Relaxed structures from a DFT study of vanadium (V, which isn't a vacancy) on Al's site in MgAl2O4 (Fd-3m)

They can include metastable forms and reference structures, such as a clean host or a free molecule. Learned potentials proposed many of the starting structures, and made any amorphous part.

A periodic cell (Al23Mg12O48V, charge +2), relaxed in r2SCAN:
84
Lattice="-8.0847 -4.0424 4.0424 -4.0424 4.0424 8.0847 -4.0424 8.0847 -4.0424" pbc="T T T"
Al -4.047 6.106 -1.979
O -5.928 6.165 -1.92
O -10 3.935 -0.094
O -4.141 6.164 -0.106
O -5.944 7.965 -0.114
Al -2.019 2.021 0.01
Al -8.078 4.042 -0.005
Al -6.061 6.063 -0.001
O -3.923 1.911 0.109
O -6.18 4.161 0.115
O -7.982 5.964 0.107
Mg -7.05 1.001 1.012
Mg -11.111 5.085 1.014
Mg -7.04 9.128 0.966
O -3.922 0.108 1.906
O -10.248 1.873 1.877
O -2.129 1.911 1.912
O -7.988 4.15 1.917
O -6.195 5.962 1.918
Al -2.022 0.011 2.015
Al -4.04 2.022 2.021
Al -6.057 4.031 2.028
Al -8.075 6.02 1.979
O -8.195 -0.1 2.123
Al -10.063 -0.015 2.063
O -5.953 2.131 2.129
O -12.219 3.935 2.125
O -4.158 3.935 2.135
O -9.959 6.214 2.167
O -8.164 8.003 2.163
Mg -5.052 -1.001 3.009
Mg -9.097 2.999 3.028
Mg -5.008 7.043 3
O -8.194 -1.898 3.931
O -10.002 -0.1 3.93
O -4.158 2.13 3.933
O -5.957 3.929 3.933
Al -8.083 0 4.042
Al -6.062 2.022 4.031
Al -12.131 4.041 4.047
Al -4.04 4.042 4.042
Al -10.147 6.019 4.05
O -8.167 6.205 3.956
O -9.963 8.004 3.961
V -8.086 8.083 4.042
O -10.208 4.15 4.136
O -12.019 5.964 4.143
O -6.203 8.17 4.124
O -7.996 9.964 4.131
O -6.162 0.1 4.155
O -7.971 1.899 4.154
Mg -11.112 1.002 5.074
Mg -7.04 5.019 5.084
Mg -11.16 9.13 5.086
O -12.01 4.162 5.945
O -10.205 5.963 5.929
O -8 8.167 5.921
Al -6.104 0.016 6.021
O -7.97 0.099 5.963
O -6.165 1.892 5.96
O -3.931 4.156 5.958
Al -8.093 2.021 6.063
Al -10.097 4.031 6.067
Al -12.125 6.064 6.063
O -9.996 2.131 6.172
O -8.192 3.928 6.168
O -14.044 6.164 6.196
O -5.957 6.193 6.166
O -12.24 7.966 6.181
Mg -5.08 3.065 7.046
Mg -9.117 -1.002 7.072
Mg -9.125 7.042 7.119
O -8.192 2.131 7.966
O -9.991 3.935 7.966
O -12.231 6.163 7.983
Al -10.104 2.021 8.085
Al -8.083 4.043 8.084
Al -14.104 6.104 8.077
O -10.218 0.108 8.203
O -12.016 1.912 8.201
O -6.167 4.156 8.194
O -10.212 1.911 9.996
Al -10.111 0.01 10.102
Al -12.114 2.021 10.106

A periodic cell (Al23Mg12O48V, atomic moments summing to 1.9 μB), relaxed in r2SCAN with forces of up to 0.24 eV/Å left:
84
Lattice="-8.0847 -4.0424 4.0424 -4.0424 4.0424 8.0847 -4.0424 8.0847 -4.0424" pbc="T T T"
Al -4.022 6.092 -2.003
Al -6.063 8.086 -2.019
O -5.942 6.173 -1.913
O -9.976 3.95 -0.117
O -4.154 6.185 -0.096
O -5.961 7.973 -0.107
Al -2.02 2.024 0
Al -8.071 4.043 -0.012
Al -6.061 6.064 0
O -3.93 1.909 0.111
O -6.162 4.155 0.107
O -7.968 5.942 0.095
Mg -7.073 1.013 1.012
Mg -11.129 5.034 0.996
Mg -7.067 9.106 1.001
O -3.931 0.108 1.913
O -10.192 1.936 1.933
O -2.132 1.911 1.911
O -7.966 4.136 1.893
O -6.181 5.954 1.912
Al -10.084 0.028 2.044
Al -4.041 2.022 2.021
Al -6.06 4.041 2.019
Al -8.101 6.035 2.002
O -8.215 7.941 2.043
O -8.184 -0.107 2.139
O -5.949 2.13 2.131
O -12.241 3.948 2.149
O -4.149 3.935 2.129
O -10.015 6.15 2.11
Mg -5.051 -1.013 3.032
Mg -9.078 3.051 3.047
Mg -5.043 7.063 3.024
O -8.197 -1.916 3.927
O -9.984 -0.107 3.943
O -4.151 2.133 3.931
O -5.947 3.928 3.932
O -8.223 6.055 3.9
O -10.074 7.944 3.912
Al -8.082 0 4.042
Al -6.06 2.018 4.042
Al -4.038 4.042 4.039
Al -10.123 6.031 4.021
V -8.083 8.085 4.042
O -6.18 0.107 4.141
Al -12.137 4.043 4.054
O -7.967 1.917 4.158
O -10.232 4.135 4.159
O -12.029 5.944 4.157
O -6.092 8.225 4.171
O -7.942 10.115 4.183
Mg -11.114 1.012 5.051
Mg -7.064 5.036 5.061
Mg -11.122 9.106 5.06
O -7.981 0.107 5.946
O -3.93 4.157 5.948
O -10.211 5.955 5.942
Al -6.082 -0.027 6.04
O -6.165 1.895 5.959
O -12.018 4.156 5.963
O -7.95 8.229 6.041
Al -8.083 2.018 6.065
Al -10.105 4.041 6.066
Al -12.125 6.064 6.063
O -9.994 2.13 6.176
O -8.193 3.928 6.178
O -14.039 6.172 6.185
O -5.957 6.191 6.167
O -12.232 7.971 6.164
Mg -9.093 -1.013 7.072
Mg -5.059 3.05 7.066
Mg -9.098 7.064 7.083
O -8.193 2.132 7.975
O -9.996 3.935 7.976
O -12.221 6.184 7.97
Al -10.104 2.021 8.084
Al -8.086 4.042 8.088
Al -14.127 6.096 8.107
O -10.212 0.108 8.194
O -12.014 1.91 8.195
O -6.176 4.157 8.195
O -10.213 1.912 9.992
Al -10.102 0.002 10.104
Al -12.125 2.024 10.105

A periodic cell (Al23Mg12O48V, charge -2), relaxed in r2SCAN with forces of up to 0.14 eV/Å left:
84
Lattice="-8.0847 -4.0424 4.0424 -4.0424 4.0424 8.0847 -4.0424 8.0847 -4.0424" pbc="T T T"
Al -4.004 6.132 -1.977
Al -6.081 8.1 -1.985
O -5.961 6.222 -1.874
O -9.898 4.002 -0.161
Al -8.024 4.054 -0.055
O -4.179 6.221 -0.05
O -6.011 8.001 -0.052
Al -2.031 2.016 -0.016
Al -6.07 6.083 0.014
O -3.942 1.91 0.097
O -6.119 4.156 0.09
O -7.946 5.915 0.061
Mg -11.186 4.92 0.943
Mg -7.093 1.018 1.005
Mg -7.138 9.099 1.132
O -7.935 4.111 1.848
O -3.951 0.116 1.911
O -2.148 1.923 1.908
O -6.181 5.941 1.914
O -8.344 7.821 1.884
Al -10.1 0.076 2.032
O -10.126 1.989 1.999
Al -4.047 2.022 2.02
Al -6.054 4.045 2.001
O -10.089 6.042 2.039
Al -8.144 6.009 1.985
O -8.186 -0.118 2.138
O -5.948 2.129 2.122
O -4.143 3.931 2.129
O -12.289 4.003 2.231
Mg -5.046 -1.024 3.052
Mg -9.055 3.131 3.072
Mg -5.127 7.1 3.067
O -8.305 5.953 3.82
O -10.233 7.825 3.782
O -8.214 -1.94 3.912
O -9.986 -0.119 3.946
O -4.156 2.128 3.937
O -5.957 3.936 3.926
Al -8.111 0.001 4.016
Al -6.072 2.017 4.035
Al -4.047 4.037 4.045
Al -10.142 6.007 3.981
V -8.161 8.216 3.976
O -6.236 0.105 4.091
O -7.981 1.934 4.146
Al -12.183 4.054 4.104
O -10.28 4.111 4.193
O -12.066 5.918 4.181
O -6.031 8.327 4.228
O -7.81 10.398 4.321
Mg -11.123 1.019 5.032
Mg -7.104 5.079 5.025
Mg -10.991 9.097 4.993
O -8.033 0.104 5.891
O -6.201 1.888 5.924
O -3.935 4.148 5.948
O -10.213 5.941 5.947
Al -6.13 -0.104 5.992
O -12.038 4.157 6.01
Al -8.09 2.015 6.056
Al -10.126 4.044 6.074
Al -12.115 6.081 6.058
O -12.182 7.997 6.116
O -7.896 8.33 6.118
O -10.004 2.128 6.179
O -8.201 3.934 6.172
O -14.006 6.219 6.171
O -5.971 6.188 6.157
Mg -9.06 7.098 7.005
Mg -9.076 -1.023 7.079
Mg -5.032 2.952 7.092
O -8.188 2.127 7.973
O -9.997 3.93 7.985
O -12.181 6.219 7.95
Al -10.106 2.021 8.081
Al -8.08 4.036 8.082
Al -14.106 6.135 8.13
O -10.217 0.115 8.176
O -12.031 1.911 8.185
O -6.177 4.147 8.193
O -10.22 1.923 9.979
Al -10.072 0.015 10.089
Al -12.144 2.017 10.095

A periodic cell (Al23Mg12O48V, charge -2, atomic moments summing to 2.2 μB), relaxed in r2SCAN with forces of up to 0.12 eV/Å left:
84
Lattice="-8.0847 -4.0424 4.0424 -4.0424 4.0424 8.0847 -4.0424 8.0847 -4.0424" pbc="T T T"
Al -4.006 6.093 -1.994
Al -6.064 8.081 -2.011
O -5.946 6.178 -1.908
O -9.951 3.958 -0.13
O -4.163 6.202 -0.073
O -5.977 7.976 -0.1
Al -2.018 2.024 -0.002
Al -8.055 4.042 -0.028
Al -6.061 6.065 0
O -3.931 1.908 0.112
O -6.146 4.153 0.099
O -7.958 5.924 0.072
Mg -7.083 1.015 1.012
Mg -11.145 4.994 0.979
Mg -7.087 9.094 1.034
O -3.934 0.109 1.912
O -2.134 1.909 1.912
O -7.953 4.127 1.868
O -6.178 5.948 1.907
Al -10.081 0.043 2.044
O -10.162 1.971 1.963
Al -4.041 2.021 2.021
Al -6.058 4.045 2.011
Al -8.117 6.036 1.992
O -8.269 7.897 1.952
O -5.947 2.132 2.13
O -4.145 3.933 2.13
O -10.046 6.113 2.079
O -8.167 -0.112 2.159
O -12.254 3.96 2.173
Mg -5.051 -1.015 3.043
Mg -5.075 7.076 3.045
Mg -9.063 3.092 3.062
O -8.197 -1.928 3.928
O -4.15 2.135 3.931
O -5.947 3.933 3.929
O -8.268 5.982 3.857
O -10.174 7.896 3.856
O -9.966 -0.112 3.958
Al -8.082 0 4.043
Al -6.063 2.019 4.044
Al -4.039 4.044 4.042
Al -10.132 6.035 4.007
V -8.082 8.085 4.043
O -6.199 0.112 4.126
Al -12.153 4.042 4.069
O -7.969 1.929 4.156
O -10.257 4.126 4.172
O -12.053 5.925 4.166
O -5.991 8.273 4.228
O -7.898 10.187 4.227
Mg -11.113 1.015 5.042
Mg -7.075 5.066 5.049
Mg -11.091 9.093 5.038
O -7.999 0.112 5.926
O -10.217 5.948 5.947
Al -6.085 -0.043 6.04
O -6.174 1.902 5.951
O -12.025 4.152 5.978
O -3.927 4.151 5.95
Al -8.08 2.019 6.062
Al -10.114 4.045 6.066
Al -12.125 6.063 6.063
O -12.225 7.974 6.148
Al -14.136 8.083 6.06
O -7.897 8.275 6.134
O -9.995 2.132 6.179
O -8.196 3.933 6.177
O -14.033 6.18 6.18
O -5.948 6.183 6.177
Mg -9.082 -1.016 7.073
Mg -5.048 3.019 7.078
Mg -9.079 7.076 7.05
O -8.195 2.133 7.975
O -9.996 3.933 7.98
O -12.198 6.202 7.96
Al -10.104 2.021 8.085
Al -8.084 4.042 8.085
Al -14.118 6.091 8.119
O -10.212 0.108 8.189
O -12.014 1.91 8.194
O -6.176 4.152 8.198
O -10.212 1.911 9.992
Al -12.126 2.023 10.106

A periodic cell (Al23Mg12O48V, charge -1, atomic moments summing to 2.7 μB), relaxed in r2SCAN with forces of up to 0.19 eV/Å left:
84
Lattice="-8.0847 -4.0424 4.0424 -4.0424 4.0424 8.0847 -4.0424 8.0847 -4.0424" pbc="T T T"
Al -4.008 6.087 -1.997
Al -6.064 8.082 -2.013
O -5.946 6.176 -1.913
O -9.957 3.954 -0.128
O -4.163 6.201 -0.076
O -5.974 7.973 -0.103
Al -2.018 2.024 -0.002
Al -8.06 4.042 -0.023
Al -6.061 6.064 0
O -3.931 1.908 0.11
O -6.15 4.154 0.102
O -7.959 5.927 0.075
Mg -7.084 1.015 1.011
Mg -11.143 4.998 0.982
Mg -7.082 9.093 1.023
O -3.936 0.109 1.914
O -2.134 1.911 1.913
O -7.955 4.13 1.874
O -6.177 5.951 1.912
Al -10.083 0.041 2.042
O -10.165 1.966 1.96
Al -4.04 2.021 2.021
Al -6.059 4.045 2.012
Al -8.115 6.041 1.997
O -8.262 7.905 1.951
O -5.947 2.132 2.129
O -4.145 3.934 2.128
O -10.043 6.119 2.082
O -8.167 -0.113 2.156
O -12.253 3.955 2.168
Mg -5.052 -1.014 3.044
Mg -5.063 7.076 3.041
Mg -9.065 3.087 3.06
O -8.198 -1.93 3.927
O -4.15 2.135 3.931
O -5.945 3.931 3.931
O -8.259 5.987 3.865
O -10.174 7.905 3.864
O -9.969 -0.113 3.957
Al -8.082 0 4.042
Al -6.062 2.018 4.045
Al -4.037 4.042 4.039
Al -10.128 6.041 4.01
V -8.083 8.085 4.042
O -6.196 0.113 4.127
Al -12.148 4.042 4.065
O -7.968 1.93 4.157
O -10.251 4.13 4.17
O -12.049 5.927 4.165
O -5.992 8.264 4.221
O -7.906 10.182 4.219
Mg -11.113 1.015 5.04
Mg -7.075 5.055 5.049
Mg -11.103 9.093 5.043
O -7.998 0.113 5.928
O -3.929 4.153 5.947
O -10.213 5.951 5.948
Al -6.083 -0.041 6.042
O -6.169 1.903 5.955
O -12.023 4.154 5.975
Al -8.08 2.018 6.063
Al -10.113 4.046 6.066
Al -12.125 6.064 6.063
Al -14.137 8.082 6.061
O -7.904 8.264 6.133
O -9.996 2.132 6.178
O -8.194 3.932 6.179
O -14.037 6.176 6.179
O -5.953 6.181 6.171
O -12.228 7.973 6.152
Mg -9.081 -1.014 7.073
Mg -5.047 3.03 7.077
Mg -9.083 7.077 7.062
O -8.193 2.135 7.975
O -9.997 3.934 7.98
O -12.201 6.2 7.961
Al -10.104 2.021 8.084
Al -8.086 4.042 8.088
Al -14.123 6.086 8.117
O -10.21 0.109 8.189
O -12.014 1.908 8.194
O -6.177 4.153 8.196
O -10.212 1.911 9.991
Al -12.127 2.024 10.107

A periodic cell (Al23Mg12O48V, charge +1, atomic moments summing to 0.9 μB), relaxed in r2SCAN with forces of up to 0.19 eV/Å left:
84
Lattice="-8.0847 -4.0424 4.0424 -4.0424 4.0424 8.0847 -4.0424 8.0847 -4.0424" pbc="T T T"
Al -4.04 6.099 -1.996
O -5.94 6.17 -1.914
O -9.989 3.943 -0.106
O -4.148 6.173 -0.104
O -5.952 7.971 -0.109
Al -2.02 2.021 0.004
Al -8.075 4.042 -0.008
Al -6.062 6.064 0
O -3.927 1.911 0.109
O -6.171 4.156 0.109
O -7.975 5.954 0.104
Mg -7.061 1.009 1.011
Mg -11.119 5.063 1.007
Mg -7.058 9.115 0.99
O -3.927 0.108 1.909
O -10.22 1.9 1.903
O -2.13 1.911 1.912
O -7.978 4.143 1.905
O -6.183 5.957 1.914
Al -2.021 0.006 2.019
Al -4.04 2.021 2.021
Al -6.059 4.037 2.023
Al -8.083 6.029 1.995
O -8.192 -0.102 2.129
Al -10.074 0.002 2.056
O -5.951 2.131 2.13
O -12.23 3.942 2.137
O -4.154 3.934 2.133
O -9.987 6.185 2.14
O -8.194 7.971 2.119
Mg -5.051 -1.009 3.02
Mg -9.089 3.022 3.035
Mg -5.031 7.054 3.015
O -8.195 -1.906 3.929
O -9.995 -0.103 3.937
O -4.154 2.131 3.932
O -5.954 3.929 3.933
O -8.202 6.139 3.92
O -9.995 7.976 3.934
Al -8.083 0 4.042
Al -6.061 2.021 4.038
Al -4.041 4.043 4.042
Al -10.127 6.025 4.041
V -8.083 8.085 4.042
O -6.17 0.103 4.148
Al -12.133 4.042 4.05
O -10.219 4.142 4.147
O -12.018 5.956 4.15
O -7.97 1.906 4.155
O -6.17 8.194 4.15
O -7.963 10.03 4.164
Mg -11.114 1.009 5.065
Mg -7.058 5.034 5.067
Mg -11.135 9.115 5.069
O -10.21 5.958 5.941
Al -6.091 -0.002 6.028
O -7.973 0.102 5.956
O -6.165 1.896 5.959
O -12.015 4.157 5.955
O -3.931 4.156 5.955
O -7.972 8.199 5.966
Al -8.086 2.02 6.064
Al -10.101 4.036 6.066
Al -12.125 6.064 6.063
O -9.994 2.131 6.175
O -8.191 3.929 6.172
O -14.04 6.169 6.186
O -5.958 6.189 6.167
O -12.234 7.97 6.172
Mg -9.104 -1.009 7.074
Mg -5.064 3.051 7.06
Mg -9.107 7.055 7.094
O -8.192 2.13 7.971
O -9.992 3.934 7.971
O -12.232 6.171 7.977
Al -10.104 2.021 8.085
Al -8.082 4.042 8.085
Al -14.123 6.101 8.086
O -10.216 0.108 8.198
O -12.016 1.912 8.197
O -6.169 4.155 8.194
O -10.214 1.912 9.994
Al -10.106 0.006 10.103
Al -12.121 2.022 10.105

A periodic cell (Al51Mg26O104V, charge +2), relaxed in r2SCAN:
182
Lattice="12.1271 4.0424 0 4.0424 0 12.1271 0 -12.1271 4.0424" pbc="T T T"
Mg 9.107 1.004 1.004
O 1.909 -2.138 1.908
O 9.999 -2.128 1.913
O 4.141 0.111 1.923
O 12.236 0.105 1.911
Al 2.021 -4.044 2.021
Al 8.086 -2.019 2.02
Al 6.069 -0.014 2.02
Al 12.127 2.021 2.019
O 3.931 -4.155 2.132
O 6.171 -1.913 2.128
O 7.973 -0.102 2.129
O 10.216 2.133 2.129
Mg 7.078 -5.049 3.022
Mg 3.032 -1.04 3.03
Mg 11.118 -1.012 3.04
O 6.171 -8.204 3.934
O 3.927 -5.956 3.934
O 12.022 -5.949 3.942
O 2.132 -4.157 3.941
O 10.212 -4.152 3.938
O 7.973 -1.911 3.93
O 6.174 -0.11 3.925
O 12.021 2.132 3.929
Al 8.089 -8.086 4.038
Al 2.02 -6.058 4.032
Al 10.102 -6.064 4.041
Al 4.044 -4.041 4.038
Al 12.112 -4.043 4.034
Al 6.068 -2.028 4.04
Al 8.092 -0.006 4.042
Al 10.111 2.017 4.04
O 1.923 0.11 4.141
O 4.142 -10.205 4.156
O 1.922 -7.985 4.154
O 9.995 -7.971 4.154
O 8.184 -6.173 4.156
O 5.956 -3.942 4.157
O 4.158 -2.135 4.156
O 12.244 -2.139 4.16
O 9.997 0.111 4.155
O 8.195 1.912 4.159
Mg 5.091 -7.039 5.01
Mg 13.133 1.012 5.049
Mg 1.015 -11.112 5.057
Mg 9.086 -3.033 5.055
Mg 5.09 0.967 5.088
Al 4.052 -10.156 6.015
O 5.929 -10.207 5.965
Al 1.972 -8.076 6.014
O 8.192 -7.968 5.954
O 1.921 -6.199 5.965
O 9.992 -6.175 5.954
O 4.16 -3.935 5.956
O 12.239 -3.942 5.965
O 5.955 -2.127 5.956
O 8.188 0.115 5.953
O 10 1.914 5.953
Al 10.111 -8.086 6.059
Al 8.095 -6.062 6.058
Al 6.066 -4.028 6.06
Al 4.043 -2.021 6.064
Al 12.112 -2.016 6.063
Al 10.107 0 6.064
Al 8.101 2.016 6.064
Al 14.146 4.028 6.068
O 2.166 -9.961 6.209
O 3.958 -8.169 6.204
O 12.026 -8.188 6.176
O 6.163 -5.962 6.2
O 7.968 -4.158 6.184
O 2.13 -1.915 6.172
O 10.212 -1.914 6.174
O 3.925 -0.107 6.172
O 12.024 -0.115 6.174
Mg 7.118 -9.132 7.039
Mg 2.996 -5.011 7.041
Mg 11.094 -5.052 7.074
Mg 7.08 -1.011 7.078
O 3.958 -9.967 8
O 2.16 -8.169 8.001
O 10.218 -8.196 7.971
O 7.973 -5.963 7.986
O 6.162 -4.153 7.987
O 3.927 -1.907 7.972
O 12.017 -1.912 7.969
O 10.215 -0.11 7.972
Al 1.972 -10.156 8.093
V 4.042 -8.085 8.086
Al 12.117 -8.098 8.082
Al 6.112 -6.014 8.077
Al 8.095 -4.029 8.089
Al 10.1 -2.017 8.087
Al 4.041 -0.001 8.09
Al 12.121 0.006 8.086
Al 14.145 2.028 8.088
O 5.925 -8 8.17
O 4.128 -6.202 8.172
O 12.239 -6.164 8.184
O 9.994 -3.932 8.199
O 8.191 -2.132 8.198
O 5.953 0.115 8.187
O 14.039 0.11 8.202
O 12.239 1.912 8.197
Mg 9.118 -7.075 9.096
Mg 5.054 -3.002 9.098
Mg 13.094 -2.994 9.132
Mg 9.094 1.013 9.087
O 4.127 -8.001 9.967
O 12.244 -7.969 9.986
O 5.92 -6.209 9.963
O 14.049 -6.165 9.97
O 8.186 -3.938 9.994
O 9.996 -2.133 9.998
O 4.154 0.113 9.996
O 12.24 0.102 9.998
O 14.041 1.914 10
Al 12.117 -6.065 10.113
Al 10.1 -4.041 10.111
Al 8.085 -2.02 10.108
Al 6.064 0.002 10.107
Al 14.144 0.015 10.108
Al 12.127 2.02 10.107
O 6.165 -9.971 10.205
O 7.974 -8.185 10.205
Al 6.113 -8.094 10.155
Al 4.034 -6.012 10.155
O 10.22 -5.952 10.216
O 3.945 -4.152 10.205
O 12.02 -4.159 10.216
O 6.176 -1.903 10.22
O 14.284 -1.919 10.206
O 7.977 -0.104 10.216
O 10.213 2.128 10.215
Mg 11.126 -9.094 11.115
Mg 7.069 -5.057 11.114
Mg 11.105 -1.004 11.123
Mg 15.16 3.038 11.12
Mg 2.994 -9.13 11.16
O 7.969 -9.987 12.01
O 6.163 -8.184 12.015
O 14.256 -8.185 12.012
O 3.943 -5.964 12.014
O 12.027 -5.954 12.014
O 10.217 -4.156 12.016
O 7.976 -1.911 12.019
O 6.178 -0.102 12.024
O 14.269 -0.117 12.009
O 12.014 2.127 12.025
Al 6.065 -10.111 12.138
Al 8.099 -8.083 12.136
Al 10.109 -6.063 12.129
Al 4.045 -4.03 12.139
Al 12.123 -4.04 12.132
Al 6.064 -2.021 12.128
Al 14.144 -2.018 12.141
Al 8.083 -0.012 12.116
Al 10.111 2.018 12.114
O 4.158 -10.213 12.236
O 9.999 -7.975 12.231
O 8.19 -6.177 12.228
O 5.949 -3.939 12.231
O 14.041 -3.923 12.237
O 4.153 -2.131 12.236
O 12.241 -2.127 12.229
O 9.986 0.118 12.246
Mg 13.133 -7.078 13.148
Mg 9.095 -3.038 13.136
Mg 5.052 -7.074 13.159
O 5.952 -10.214 14.036
O 8.196 -7.973 14.034
O 9.996 -6.176 14.038
O 12.239 -3.927 14.035
Al 10.11 -8.087 14.143
Al 8.087 -6.06 14.142
Al 4.04 -10.109 14.156
Al 14.144 -4.04 14.154
O 3.931 -8.196 14.263
O 12.015 -8.199 14.262
O 6.176 -5.955 14.261
O 14.259 -5.951 14.258
Mg 7.076 -9.096 15.138

A periodic cell (Al51Mg26O104V, atomic moments summing to 1.9 μB), relaxed in r2SCAN:
182
Lattice="12.1271 4.0424 0 4.0424 0 12.1271 0 -12.1271 4.0424" pbc="T T T"
Mg 9.09 1.01 1.011
O 1.911 -2.128 1.915
O 9.996 -2.132 1.911
O 4.152 0.086 1.888
O 12.236 0.116 1.918
Al 2.021 -4.038 2.025
Al 8.086 -2.021 2.02
Al 6.062 -0.005 2.017
Al 12.124 2.024 2.026
O 3.934 -4.149 2.134
O 6.176 -1.914 2.131
O 7.974 -0.11 2.132
O 10.209 2.129 2.131
Mg 7.078 -5.049 3.033
Mg 3.032 -1.008 3.033
Mg 11.113 -1.007 3.031
O 6.174 -8.198 3.935
O 3.932 -5.951 3.934
O 12.01 -5.954 3.925
O 2.132 -4.152 3.936
O 10.21 -4.153 3.924
O 7.977 -1.912 3.931
O 6.174 -0.113 3.93
O 12.006 2.126 3.935
Al 8.083 -8.086 4.043
Al 2.019 -6.064 4.04
Al 10.101 -6.065 4.038
Al 4.044 -4.04 4.044
Al 12.117 -4.039 4.029
Al 6.065 -2.022 4.042
Al 8.082 -0.003 4.044
Al 10.099 2.017 4.042
O 4.151 -10.235 4.137
O 1.896 -7.976 4.135
O 12.235 -2.126 4.148
O 9.994 -7.976 4.151
O 8.192 -6.175 4.153
O 5.956 -3.932 4.153
O 4.154 -2.129 4.152
O 1.886 0.086 4.153
O 9.992 0.108 4.154
O 8.191 1.908 4.156
Mg 0.991 -11.135 5.035
Mg 5.061 -7.066 5.047
Mg 9.101 -3.029 5.048
Mg 5.057 0.999 5.058
Mg 13.136 1.013 5.051
O 12.222 -3.933 5.936
O 5.943 -10.22 5.954
Al 4.021 -10.141 6.042
Al 1.994 -8.109 6.034
O 8.192 -7.973 5.953
O 1.915 -6.188 5.955
O 9.995 -6.175 5.951
O 4.156 -3.929 5.953
O 5.955 -2.127 5.953
O 8.192 0.11 5.955
O 9.994 1.909 5.954
O 2.106 -10.016 6.15
O 3.908 -8.231 6.093
Al 10.101 -8.086 6.064
Al 8.086 -6.06 6.064
Al 6.07 -4.037 6.065
Al 4.042 -2.021 6.064
Al 12.127 -2.021 6.059
Al 10.106 0 6.064
Al 8.085 2.021 6.068
Al 14.142 4.037 6.062
O 12.008 -8.198 6.177
O 6.174 -5.949 6.185
O 7.982 -4.148 6.166
O 2.13 -1.915 6.175
O 10.218 -1.909 6.173
O 3.928 -0.113 6.174
O 12.02 -0.11 6.171
Mg 7.081 -9.105 7.067
Mg 11.118 -5.056 7.071
Mg 3.028 -5.041 7.07
Mg 7.077 -1.013 7.076
O 3.892 -10.112 7.934
O 2.053 -8.229 7.951
O 10.204 -8.2 7.977
O 7.992 -5.936 7.975
O 6.198 -4.129 7.974
O 3.931 -1.913 7.976
O 12.021 -1.908 7.971
O 10.22 -0.108 7.973
Al 1.998 -10.142 8.063
V 4.043 -8.085 8.085
Al 12.111 -8.096 8.091
Al 6.086 -6.028 8.106
Al 8.101 -4.032 8.079
Al 10.113 -2.017 8.085
Al 4.041 -0.003 8.083
Al 12.13 0.003 8.083
Al 14.146 2.022 8.085
O 6.033 -7.941 8.219
O 12.22 -6.192 8.194
O 4.193 -6.059 8.235
O 10.007 -3.927 8.193
O 8.206 -2.126 8.192
O 5.953 0.109 8.191
O 14.038 0.114 8.197
O 12.235 1.912 8.196
Mg 9.093 -7.071 9.098
Mg 5.053 -3.034 9.094
Mg 13.132 -3.022 9.102
Mg 9.098 1.008 9.096
O 12.229 -7.979 10.003
O 5.979 -6.154 10.02
O 14.037 -6.177 9.985
O 8.203 -3.928 9.992
O 10.003 -2.129 9.995
O 4.15 0.106 9.993
O 12.238 0.111 9.995
O 14.036 1.915 9.996
Al 6.09 -8.06 10.136
O 4.176 -7.94 10.077
Al 12.125 -6.067 10.105
Al 4.063 -6.029 10.127
Al 10.11 -4.041 10.105
Al 8.088 -2.023 10.101
Al 6.063 -0.004 10.102
Al 14.15 0.006 10.11
Al 12.126 2.021 10.107
O 6.169 -9.982 10.215
O 7.99 -8.194 10.234
O 10.216 -5.952 10.218
O 12.019 -4.154 10.216
O 3.933 -4.128 10.239
O 6.174 -1.914 10.212
O 14.269 -1.907 10.216
O 7.976 -0.116 10.209
O 10.216 2.131 10.216
Mg 3.024 -9.104 11.123
Mg 11.111 -9.098 11.121
Mg 7.093 -5.034 11.135
Mg 11.122 -1.01 11.115
Mg 15.157 3.03 11.116
O 7.976 -10.001 12.021
O 6.188 -8.194 12.035
O 14.256 -8.195 12.016
O 12.019 -5.952 12.017
O 3.933 -5.934 12.033
O 10.217 -4.151 12.018
O 7.977 -1.918 12.009
O 6.174 -0.116 12.01
O 14.252 -0.106 12.022
O 12.015 2.13 12.018
Al 6.065 -10.106 12.13
Al 8.095 -8.087 12.141
Al 10.109 -6.063 12.131
Al 4.038 -4.03 12.139
Al 12.128 -4.041 12.125
Al 6.064 -2.021 12.127
Al 14.151 -2.016 12.128
Al 8.089 -0.012 12.115
Al 10.103 2.016 12.126
O 4.153 -10.218 12.236
O 10.001 -7.975 12.246
O 8.201 -6.173 12.245
O 5.953 -3.926 12.245
O 14.038 -3.929 12.234
O 4.151 -2.124 12.245
O 12.239 -2.13 12.236
O 10.002 0.106 12.232
Mg 5.053 -7.07 13.137
Mg 13.134 -7.078 13.136
Mg 9.097 -3.03 13.138
O 5.951 -10.22 14.039
O 8.2 -7.974 14.048
O 10 -6.172 14.044
O 12.236 -3.932 14.035
Al 4.039 -10.109 14.145
Al 14.145 -4.044 14.142
O 3.927 -8.195 14.249
Al 10.109 -8.084 14.154
Al 8.088 -6.061 14.152
O 12.018 -8.195 14.261
O 14.254 -5.956 14.253
O 6.175 -5.95 14.258
Mg 7.073 -9.1 15.16
